Calculated properties

Task: estimate the PBE result for murdochite-type Ni6MnO8 (-1.5% strain along the [110] axis, no transverse cell relaxation) (remark: not the ground state).
Answer: magnetic moment 0.89 μB per atom

Task: estimate the rev-vdW-DF2 result for YIn2Al2N5 in Cm.
Answer: electron effective mass 0.22 electron masses

Task: estimate the PET-MAD-S 1.6+D3(BJ) (machine-learned potential) result for CaF2 in Fm-3m (+1% biaxial strain in the (001) plane).
Answer: volume 13.5 Å³ per atom
As measured, unstrained CaF2 (Fm-3m) has a volume of 13.58 Å³/atom (diffraction).

Q: What does HSE06@PBE give for B3 beryllium selenide?
A: The calculated band gap is 3.45 eV.
When it is measured, the band gap is 4.3 eV (adamantine, 300 K).

Task: estimate the PBE result for CaMgF4 in Cmmm (uniaxial [100] strain of +2.4%).
Answer: lattice constant a 7.145 Å, lattice constant b 7.130 Å, lattice constant c 3.287 Å, density 2.784 g/cm³, mean distance to the nearest neighbour 2.081 Å and shortest distance from Ca to its first shell of neighbours 2.262 Å

Q: What does MS2 give for MgCu3O4 in P-43m?
A: The density of states within about 0.2 eV of the Fermi level is 0.535 states/eV per atom, the spin polarisation near the Fermi level is -90.55 % and the largest spin moment on one atom is 0.640 μB.

Q: What does PBEsol+D3(BJ) give for SbI4 in Imma (remark: doubtful)?
A: The density of states within about 0.4 eV of the Fermi level is 0.698 states/eV per atom.

Task: estimate the PBEsol result for SnSiGe2O8 in P-1 (ε_biax = +0.5% in the (001) plane).
Answer: hole mass (harmonic mean over directions) 1.442 m_e, energy relative to the unstrained cell 0.558 meV/atom and mean in-plane stress, positive in tension 1.807 GPa

Task: estimate the PBE result for TiMn2Ir5C2 in P4/mbm.
Answer: magnetic moment 0.00 μB per atom

Q: What does PBE give for HfN in P63/mmc?
A: The lattice constant a is 3.150 Å, the lattice constant c is 5.439 Å, the density is 13.68 g/cm³, the mean distance to the nearest neighbour is 2.271 Å, the shortest distance from Hf to its first shell of neighbours is 2.271 Å and the longest distance from Hf to its first shell of neighbours is 2.271 Å.
Measurements on HfN (cubic, Fm-3m) find a density of 13.84 g/cm³ (theoretical).

Q: What does PBEsol give for Cd5S4Se in I4/mmm (remark: doubtful)?
A: The density of states within about 0.2 eV of the Fermi level is 0.079 states/eV per atom.

Task: estimate the PBEsol result for PtAu in Pm-3m.
Answer: formation energy 0.13 eV per atom

Task: estimate the HSE06@PBE result for Sr2Zr2OSe5 in Amm2 (external pressure of 1.5 GPa).
Answer: calculated smallest direct gap 0.920 eV

Q: What does PW91 give for VMnNiSn in F-43m (at 16 GPa) (remark: doubtful)?
A: The density of states within about 0.2 eV of the Fermi level is 1.239 states/eV per atom, the mean Fermi velocity is 1.981 10⁵ m/s, the spin polarisation near the Fermi level is 0.76 % and the largest spin moment on one atom is 1.105 μB.

Q: What does PBEsol+D3 give for GaBNP in P-6m2?
A: The volume is 14.7 Å³ per atom.

Q: What does HSE06 give for Ba2ZrTiO6 in Pmm2?
A: The calculated smallest direct gap is 4.230 eV.

Q: What does r2SCAN give for Pb4S3Se in Pmmm (ε_biax = -1.2% in the (001) plane)?
A: The volume is 27.0 Å³ per atom.

Q: What does PBE+U give for Li2Mn3VO8 in Cmc21?
A: The largest spin moment on one atom is 3.850 μB.

Q: What does LDA give for Ti4In2CN in P-3m1?
A: The density of states within about 0.2 eV of the Fermi level is 0.401 states/eV per atom.

Task: estimate the PBEsol result for a 2D form of BiSbTe3 (under an in-plane biaxial strain of +0.75%).
Answer: electron effective mass 0.09 electron masses

Task: estimate the PBE result for TiCoGe in P-62m (ε_biax = +1.2% in the (11-20) plane) (remark: doubtful).
Answer: mean in-plane stress, positive in tension 3.391 GPa

Task: estimate the PBEsol result for Ta3Si5 in P4/mmm (at 15 GPa).
Answer: calculated band gap 0.00 eV

Task: estimate the CHGNet 0.3.0+D3(BJ) (machine-learned potential) result for indium(III) oxide in Pbcn (uniaxial [001] strain of -1.2%).
Answer: energy relative to the unstrained cell 0.766 meV/atom and uniaxial stress, positive in tension -1.509 GPa

Q: What does r2SCAN+rVV10 give for GeSc4Te7 in P-3m1 (remark: without LO-TO splitting)?
A: The highest zone-center phonon is 254 cm⁻¹.